Simulation summary

According to r2SCAN, TiTaAl2 (Pmmm) has a K_0 of 144 GPa. At the LDA level, griceite (LiF) shows an isotropic shear modulus μ (Hill approximation) of 62.20 GPa, a VRH-averaged elastic modulus E of 150.6 GPa, a single-crystal elastic constant C11 of 159.2 GPa, a single-crystal elastic constant C12 of 50.57 GPa, a single-crystal elastic constant C44 of 68.11 GPa and an ω_max(Γ) of the simulation cell of 486.3 cm^-1. Experimentally, it has a shear modulus of 45.8 GPa (300 K, sqrt(C44(C11-C12)/2) from single-crystal constants), a Young's modulus of 110 GPa, a C11 of 114 GPa (single crystal, 298 K, adiabatic), a C12 of 47.67 GPa (NaCl type, single crystal, 298 K, adiabatic) and a C44 of 63.64 GPa (NaCl type, single crystal, 298 K). According to PBEsol, MgMoN2 (P63/mmc) (biaxially strained by +2% in the (0001) plane, cell otherwise fixed) has an avg. NN distance r_NN of 2.143 Å, a smallest first-neighbour distance of molybdenum of 2.131 Å and a longest Mo–neighbour distance in the first coordination sphere of 2.131 Å. At the LDA level, zinc-blende ZnSe shows a volume of 22.2 Å³ per atom. In experiments on it, the volume is 22.76 Å³/atom (diffraction). According to PBEsol, ordered Ta0.5Nb0.5N (P-3m1) has a single-crystal elastic constant C33 of 664.0 GPa, a single-crystal elastic constant C44 of 221.0 GPa, a Poisson's ratio (Voigt–Reuss–Hill average) of 0.243, a speed of sound (longitudinal, polycrystalline) of 7.327 km s⁻¹, a transverse wave speed c_T in a polycrystalline solid of 4.269 km s⁻¹ and a Debye temperature from elastic constants of 645.2 K. According to PBEsol, Nb2VCN2 (P-6m2) has an in-plane ρ_0 × λ (⊥ c) of 10.66 10⁻¹⁶ Ω m², an out-of-plane (c-axis) ρλ product of 58.06 10⁻¹⁶ Ω m², a Poisson's ratio (Voigt–Reuss–Hill average) of 0.245, a speed of sound (longitudinal, polycrystalline) of 8.740 km s⁻¹, a transverse wave speed c_T in a polycrystalline solid of 5.080 km s⁻¹ and a Debye temperature from elastic constants of 775.7 K. At the SevenNet-l3i5 (machine-learned potential) level, RhCuAl4 (I422) shows a formation energy per atom of -0.52 eV per atom. At the r2SCAN level, B2 RuAl (Pm-3m) (-3% isotropic strain within the (001) plane) shows a mean density of states in a window of roughly ±0.2 eV centred on E_F of 0.699 states/eV per atom, a Fermi velocity averaged over the Fermi surface of 6.080 10⁵ m/s, a Drude plasma energy ħω_p averaged over directions of 8.245 eV, an in-plane Drude plasma frequency of 8.229 eV, an unscreened plasma frequency along c of 8.277 eV and a direction-averaged ρλ of 5.459 10⁻¹⁶ Ω m². At the PBEsol level, ordered CaSe0.5S0.5 (P4/mmm) shows a crystal density of 3.321 g/cm³, an avg. NN distance r_NN of 2.881 Å, an avg. distance from S to its 6 NNs of 2.881 Å and an avg. distance from Se to its 6 NNs of 2.881 Å. According to GW (G0W0 from PBE), periclase (MgO) (+2% isotropic strain within the (111) plane) has a computed energy band gap of 6.64 eV. Experiment gives unstrained MgO (Fm-3m) a band gap of 7.6 eV. According to PBE, ZrSiC2 (P63mc) has an electron band mass of 0.47 m_0. At the GFN1-xTB (tight binding) level, InB3P4 (P-4m2) shows a volume of 15.0 Å³ per atom. According to PBEsol, wurtzite BP has a computed energy band gap of 0.83 eV. As measured, BP (F-43m) has a band gap of 2.0 eV (300 K). According to MACE-MPA-0 (machine-learned potential), AlCo2Ag (P4/mmm) has a formation energy per atom of 0.07 eV per atom. According to PBE+D3(BJ), 3C-Ag (-2% isotropic strain within the (001) plane) (remark: doubtful) has an energy relative to the unstrained structure of 3.406 meV/atom. At the EAM (force field) level, Nb (Im-3m) (at 4 GPa) shows a volume of 17.7 Å³ per atom. In the lab, Nb (Im-3m) at ambient pressure shows a volume of 17.98 Å³/atom (diffraction). According to PBEsol, Tl2SiF6 (Fm-3m) (on the lattice of K2SiF6) has an avg. NN distance r_NN of 1.966 Å and an average of the 12 shortest interatomic distances from the Tl site of 2.871 Å. At the r2SCAN level, HfTaC (P3m1) shows a mean density of states in a window of roughly ±0.2 eV centred on E_F of 0.842 states/eV per atom, a Fermi velocity averaged over the Fermi surface of 3.267 10⁵ m/s, a Drude plasma energy ħω_p averaged over directions of 4.590 eV, an in-plane Drude plasma frequency of 4.527 eV, an unscreened plasma frequency along c of 4.715 eV and a direction-averaged ρλ of 8.948 10⁻¹⁶ Ω m². According to PBE, SrAl4 (I4/mmm) (remark: doubtful) has a mean density of states in a window of roughly ±0.2 eV centred on E_F of 0.239 states/eV per atom. According to r2SCAN, Hf2TiC3 (P-3m1) has a formation energy per atom of -1.07 eV per atom. At the PBEsol level, Li3In2 (R-3m) shows an a-axis length of 4.696 Å, a lattice parameter c of 14.47 Å, a crystal density of 4.515 g/cm³ and an avg. NN distance r_NN of 2.818 Å. In experiments on it, a = 4.74, c = 14.7 Å (single crystal, single-crystal X-ray diffraction). At the PET-OMAD-S (machine-learned potential) level, face-centered cubic Hf shows a K_0 of 110 GPa. As measured, Hf (phase not stated) has a bulk modulus of 109 GPa (measurement temperature between 1 and 300 K). At the r2SCAN level, c-BN (-1% isotropic strain within the (111) plane) shows a volume of 5.8 Å³ per atom. Experiment gives unstrained BN (F-43m) a volume of 5.91 Å³/atom (diffraction). At the LDA level, 1T-SnS2 (biaxially strained by +1% in the (0001) plane, cell otherwise fixed) shows a wavenumber of the lowest-lying optical phonon at the Brillouin zone centre (negative if imaginary) of 200.1 cm^-1. At the PBEsol level, ordered Cd0.5Zn0.5Te (P-4m2) shows a crystal density of 5.803 g/cm³, an avg. NN distance r_NN of 2.685 Å, an a-axis length of 4.426 Å, a lattice parameter c of 6.324 Å and an average of the 4 shortest interatomic distances from the Te site of 2.722 Å. According to PBEsol, ordered K1.75Na0.25O (P-43m) (remark: doubtful: the cell and its end members may not have kept one structure) has a ΔE_mix vs. Fm-3m Na2O and Fm-3m K2O of 23.70 meV/atom. At the PBEsol level, TiO (P63/mmc) shows a mean density of states in a window of roughly ±0.2 eV centred on E_F of 0.411 states/eV per atom, a Fermi velocity averaged over the Fermi surface of 3.542 10⁵ m/s, an isotropic shear modulus μ (Hill approximation) of 177.4 GPa, a VRH-averaged elastic modulus E of 430.4 GPa, a single-crystal elastic constant C11 of 423.9 GPa and a single-crystal elastic constant C12 of 165.8 GPa. At the PBEsol on HSE06 bands + SOC level, ordered AlP0.5Sb0.5 (P-4m2) shows a basal-plane hole mobility at room temperature of 759.0 cm² V⁻¹ s⁻¹, a longitudinal hole mobility μ_h (along the stress, T = 300 K) of 759.0 cm² V⁻¹ s⁻¹ and a μ_p (⊥ stress, avg., 300 K) of 595.7 cm² V⁻¹ s⁻¹. According to PBEsol, alpha-Sc (uniaxial strain ε = -3% along [0001]) has an electron-phonon resistivity at 300 K of 35.5 μΩ-cm. Experimentally, unstrained Sc (P63/mmc) has a resistivity of 61 μΩ cm (295 K). At the AM05 level, TiTaNb2 (P4mm) shows a computed energy band gap of 0.00 eV. According to PBEsol, chalcopyrite-type LiPN2 (uniaxial strain ε = -1% along [100]) has a lattice parameter c of 7.306 Å, a crystal density of 2.960 g/cm³, an avg. NN distance r_NN of 1.749 Å, a smallest first-neighbour distance of lithium of 2.070 Å, a longest Li–neighbour distance in the first coordination sphere of 2.070 Å and an average Poisson strain of 0.239 %. Measurements on unstrained LiPN2 (I-42d) find a = 4.575, c = 7.118 Å (quoted from Schnick and Luecke). According to PET-OMAD-S (machine-learned potential), zinc-blende InP (F-43m) has a lattice thermal conductivity at room temperature, averaged over x, y and z of 59.23 W/m-K and an average κ_L at room temperature (isotopically pure) of 59.86 W/m-K. Experimentally, it has a thermal conductivity of 0.68 W/(cm K) (300 K, n-type).